DFT results

SrCuInSe3 in P21/m, #11, (010) face, 6.1 Å thick film | DFT (PBEsol) | computed lowest direct band-gap energy E_dir: 0.812 eV
CsGaCl3 in P-1, #2, (010) face, 13.3 Å thick film | HISS+SOC | computed lowest direct band-gap energy E_dir: 5.574 eV
PtGeS in Pca21, (010) surface, 11.8 Å film | hybrid DFT (HSE06) | computed lowest direct band-gap energy E_dir: 1.631 eV
CaMoO4 (calcium molybdenum oxide) in I41/amd, #141, (110) face, 7.8 Å thick film | DFT (r2SCAN) | computed lowest direct band-gap energy E_dir: 4.092 eV; vs measured: bulk CaMoO4 (tetragonal scheelite, I41/a): band gap 4.5 eV (single crystal, optical absorption)